formula, space group, case, theory, remark, result, measured
scandium niobate, "P4̄m2, #115", -, DFT-r2SCAN, -, crystallographic density Dx 5.275 g/cm³; average nearest-neighbor distance 2.010 Å; a 3.495 Å; c-axis lattice parameter 5.201 Å; average distance from the Sc site to its 4 nearest neighbors 2.050 Å, -
NiAg, R-3m, -, DFT-PBE, -, crystallographic density Dx 9.644 g/cm³; average nearest-neighbor distance 2.713 Å; a 2.741 Å; c-axis lattice parameter 13.22 Å; average distance from the Ag site to its 12 nearest neighbors 2.727 Å, -
GaAlAs2, P3m1, -, DFT-PBEsol, -, crystallographic density Dx 4.488 g/cm³; average nearest-neighbor distance 2.453 Å; a 4.000 Å; c-axis lattice parameter 6.584 Å; shortest interatomic distance involving Ga 2.455 Å, -
HfMn, P-6m2, -, DFT-PBE, not the ground state, crystallographic density Dx 10.62 g/cm³; average nearest-neighbor distance 2.860 Å; a 3.063 Å; c-axis lattice parameter 4.494 Å; average distance from the Mn site to its 12 nearest neighbors 2.961 Å, -
AgAu₃Sb, "P2/m, #10", -, DFT-PBEsol, -, "crystallographic density Dx 13.49 g/cm³; average nearest-neighbor distance 2.756 Å; a 5.762 Å; unit cell dimension b 4.734 Å; c-axis lattice parameter 7.406 Å; ∠(a, c) of the conventional cell 90.08 deg", -
cubic lead hafnate, -, started as Pmmm, DFT-PBE, -, crystallographic density Dx 9.941 g/cm³; average nearest-neighbor distance 2.257 Å; a 4.169 Å; shortest interatomic distance involving Pb 2.948 Å, -
MnAg2Sn, Fm-3m, -, DFT-PBE, -, crystallographic density Dx 8.599 g/cm³; average nearest-neighbor distance 2.901 Å; a 6.700 Å; average distance from the Ag site to its 8 nearest neighbors 2.901 Å, -
CoGeRuSi, "Pmn2₁, #31", -, DFT-PBEsol, -, crystallographic density Dx 8.307 g/cm³; average nearest-neighbor distance 2.356 Å; a 2.979 Å; unit cell dimension b 5.634 Å; c-axis lattice parameter 6.210 Å; average distance from the Co site to its 12 nearest neighbors 2.660 Å, -
InAl2N3, P3m1, -, DFT-PBE, -, crystallographic density Dx 4.721 g/cm³; average nearest-neighbor distance 1.935 Å; a 3.254 Å; c-axis lattice parameter 8.083 Å; average distance from the In site to its 4 nearest neighbors 2.123 Å, -
D03 Fe₃Ge, -, -, DFT-PBEsol, -, crystallographic density Dx 8.816 g/cm³; average nearest-neighbor distance 2.449 Å; a 5.656 Å; average distance from the Fe site to its 8 nearest neighbors 2.449 Å, "Fe3Ge (Fm-3m): a = 5.77 Å (nanostructure, HAADF-STEM)"
ordered CdS₀.₈Se₀.₂, "Cm, #8", -, DFT-r2SCAN, -, "crystallographic density Dx 4.892 g/cm³; average nearest-neighbor distance 2.557 Å; a 13.92 Å; unit cell dimension b 4.197 Å; c-axis lattice parameter 10.28 Å; ∠(a, c) of the conventional cell 119.6 deg", -
InNa₃O₂, "Pmmm, #47", -, DFT-PBE, -, crystallographic density Dx 3.316 g/cm³; average nearest-neighbor distance 2.287 Å; a 3.445 Å; unit cell dimension b 4.465 Å; c-axis lattice parameter 7.024 Å; average distance from the Na site to its 2 nearest neighbors 2.341 Å, -
AlNbCSi, R3m, -, DFT-PBE, -, crystallographic density Dx 4.965 g/cm³; average nearest-neighbor distance 2.257 Å; a 3.054 Å; c-axis lattice parameter 19.87 Å; average distance from the Al site to its 3 nearest neighbors 2.039 Å, -
CoO₂PSr, "P4/mmm, #123", -, DFT-PBEsol, -, crystallographic density Dx 5.084 g/cm³; average nearest-neighbor distance 2.211 Å; a 4.077 Å; c-axis lattice parameter 4.117 Å; average distance from the P site to its 2 nearest neighbors 2.058 Å, -
hafnium germanate, "Pmmn, #59", -, DFT-PBE, doubtful, crystallographic density Dx 7.080 g/cm³; a 3.135 Å; unit cell dimension b 3.773 Å; c-axis lattice parameter 12.50 Å, -
Bi2ScIn3N6, C2, -, DFT-r2SCAN, -, "crystallographic density Dx 8.843 g/cm³; average nearest-neighbor distance 2.311 Å; a 5.937 Å; unit cell dimension b 10.18 Å; c-axis lattice parameter 5.939 Å; ∠(a, c) of the conventional cell 111.2 deg", -
Mo₆NiSe₈, "R3̄, #148", -, DFT-PBE, -, crystallographic density Dx 6.980 g/cm³; average nearest-neighbor distance 2.498 Å; a 9.763 Å; c-axis lattice parameter 10.95 Å; average distance from the Ni site to its 2 nearest neighbors 2.299 Å, -
ordered HfSi₁.₅Ge₂.₅, "I4̄m2, #119", -, DFT-PBEsol, -, crystallographic density Dx 5.622 g/cm³; average nearest-neighbor distance 2.449 Å; a 3.958 Å; c-axis lattice parameter 30.33 Å; average distance from the Hf site to its 4 nearest neighbors 2.629 Å, -
HO₃Ta, "R3̄, #148", -, DFT-PBE, -, crystallographic density Dx 6.179 g/cm³; average nearest-neighbor distance 1.638 Å; a 4.979 Å; c-axis lattice parameter 17.27 Å; average distance from the H site to its 6 nearest neighbors 2.053 Å, -
AlAs₂In₃P₂, "R3m, #160", -, DFT-PBE, -, crystallographic density Dx 4.582 g/cm³; average nearest-neighbor distance 2.529 Å; a 4.212 Å; c-axis lattice parameter 41.28 Å; average distance from the Al site to its 4 nearest neighbors 2.503 Å, -
rocksalt hafnium nitride, "Fm3̄m, #225", -, DFT-r2SCAN, -, crystallographic density Dx 13.93 g/cm³; a 4.511 Å, "density = 14 g/cm³ (theoretical density), a = 4.525 Å (rock-salt)"
BaO₆PbTi₂, "P4/mmm, #123", -, DFT-PBEsol, -, crystallographic density Dx 7.208 g/cm³; average nearest-neighbor distance 2.132 Å; a 3.956 Å; c-axis lattice parameter 7.896 Å; average distance from the Pb site to its 12 nearest neighbors 2.780 Å, -
AlBP₂, "P6̄m2, #187", -, PBE+D3(BJ), -, crystallographic density Dx 2.137 g/cm³; average nearest-neighbor distance 2.097 Å; a 3.632 Å; average distance from the P site to its 3 nearest neighbors 2.097 Å, -
CaGaNbO₆Sr, "I4̄, #82", -, DFT-r2SCAN, -, crystallographic density Dx 5.369 g/cm³; average nearest-neighbor distance 2.088 Å; a 5.493 Å; c-axis lattice parameter 7.920 Å; average distance from the Nb site to its 6 nearest neighbors 1.980 Å, -